Calculated properties

Compound	Symmetry	System	experiment	Functional	Remark	Result
orthorhombic Na₂RbH₃	Immm	-	-	r2SCAN meta-GGA	-	static dielectric constant κ 8.3
monoclinic HfNa₂Cl₂Br₄	C2/m	-	-	GGA-PBEsol	-	formation energy per atom -1.70 eV per atom
Li2TaNbO4	P-3m1	2 + 2 superlattice	-	GGA-PBEsol	-	bulk elastic modulus 169 GPa
tetragonal BiSrNa₂F	P4/mmm	-	-	DFT-LDA	-	bulk elastic modulus 39 GPa
HfCr5Ga2	P-4m2	-	-	r2SCAN meta-GGA	doubtful: the reference from which the result counts may be unsound	formation energy per atom 0.21 eV per atom
delafossite InAgO₂	-	+1.6% isotropic strain within the (11-20) plane	unstrained InAgO2 (α, delafossite, R-3m): band gap = 1.9 eV	M08-SO	-	computed band gap Eg 4.33 eV
Ga2Se2Te	I41md	+1% uniaxial strain along [001]	unstrained Ga2Se2Te (I41md): volume = 28.26 Å³/atom (diffraction)	r²SCAN-L	-	volume per atom 29.3 Å3/atom
monoclinic Ca₄PSbBr₂	P2/m	at the lattice parameters of Ca₄PAsBr₂	-	WC	-	computed band gap Eg 0.69 eV
TiPtPd2	P4/mmm	-	-	HSE06 hybrid DFT	doubtful: the average over energy may be far from the value at the Fermi level itself, and can even change the other way	density of states N(E) averaged over approximately EF ± 0.2 eV 0.178 states/eV per atom; mean magnitude of the group velocity on the Fermi surface 4.840 10⁵ m/s
La2GeSi	Pmc21	-	-	r2SCAN meta-GGA	-	electron-phonon coupling parameter 0.534; electron mean free path at 300 K 2.949 nm
3R-MoS2	R3m	-2% uniaxial strain along [1-100]	-	GFN1-xTB (tight binding)	doubtful: it relaxed to a cell whose proportions differ from the given one's by over 8%	strain-induced change in total energy 3.185 meV/atom; σ (uniaxial, tension positive) -2.895 GPa
hexagonal Zr₄C₂AsSe	P-6m2	-	-	BEEF-vdW	-	formation energy per atom -1.11 eV per atom
monoclinic HgZn₂AgMg₂	C2/m	-	-	PET-MAD-S 1.6 (machine-learned potential)	-	θD from the mean sound velocity 247.2 K
tetragonal SnCd₃Te₄	I-42m	at the lattice parameters of Zn₃SnTe₄	-	GGA-PBEsol	without LO-TO splitting	ω_max(Γ) 193 cm^-1
cubic SnAu₇	Fm-3m	-	-	MACE-MPA-0 (machine-learned potential)	-	softest optical mode frequency at q = 0 (negative if unstable) 35.28 cm^-1
δ′-NbN	P6₃/mmc	+1% isotropic strain within the (11-20) plane	unstrained NbN (P63/mmc): volume = 10.55 Å³/atom (diffraction)	r2SCAN meta-GGA	-	volume per atom 10.8 Å3/atom
orthorhombic ordered Mg₀.₇₅Cd₀.₂₅Se	Cmmm	-	-	DFT-LDA	doubtful: it includes the strain energy of another functional's geometry	formation energy per atom -1.06 eV per atom
W2Mo2Si7Ge	I4mm	-	-	HISS+SOC	-	density of states N(E) averaged over approximately EF ± 0.4 eV 0.056 states/eV per atom
tetragonal ordered BeSn₀.₅Si₀.₅P₂	I-4	-	-	GLLB-SC	-	electron effective mass m* 0.33 m₀
monoclinic InAlCaO₄	P2₁/m	-	-	DFT-LDA	-	volume per atom 11.8 Å3/atom
AuGaS2	I-42m	-	-	GGA-PBEsol	-	elastic constant C33 48.15 GPa; elastic constant C44 2.05 GPa; largest normal-mode wavenumber at the simulation cell's Brillouin-zone center 379.4 cm^-1; VRH Poisson's ratio 0.354
CaV2O6	C2/m	-	-	HSE06 hybrid DFT	-	volume per atom 15.1 Å3/atom
A15 V₃Sb	Pm-3n	-	-	HSE06 hybrid DFT	-	formation energy per atom -0.37 eV per atom
cubic PtLaSb	F-43m	-	-	optB88-vdW	without LO-TO splitting	ω_max(Γ) 147 cm^-1
tetragonal NiPt₅	P4/mmm	-	-	GGA-PBEsol	-	formation energy per atom -0.03 eV per atom
rhombohedral Pt₃O₈	R-3	-	-	HISS	-	volume per atom 10.2 Å3/atom
cubic CdCaCs₂Br₆	Fm-3m	-	-	HSE06 hybrid DFT	-	formation energy per atom -1.81 eV per atom
tetragonal Ag₃PS₄	I-42m	-	Ag3PS4 (Pmn21): band gap = 2.43 eV (powder, diffuse reflectance)	BEEF-vdW	-	computed band gap Eg 1.06 eV
TaWRu3Co3	P4mm	-	-	GGA-PBEsol	-	softest optical mode frequency at q = 0 (negative if unstable) 123.1 cm^-1; phonon contribution to the basal-plane electrical resistivity at 300 K 14.21 μΩ cm; e-ph resistivity at 300 K (I ∥ c) 22.90 μΩ cm; electron-phonon coupling parameter 0.331; electron mean free path at 300 K 6.531 nm
tetragonal Bi₂Mg₄O	I4/mmm	-	-	GGA-PBEsol	without LO-TO splitting	ω_max(Γ) 344 cm^-1
L10 AlMn	-	under uniaxial strain of -1% in the [100] direction	-	HISS	-	computed band gap Eg 0.00 eV
δ-SnAu	-	+1.2% isotropic strain within the (0001) plane	unstrained SnAu (P63/mmc): volume = 22.35 Å³/atom (diffraction)	r²SCAN+D3(BJ)	-	volume per atom 22.8 Å3/atom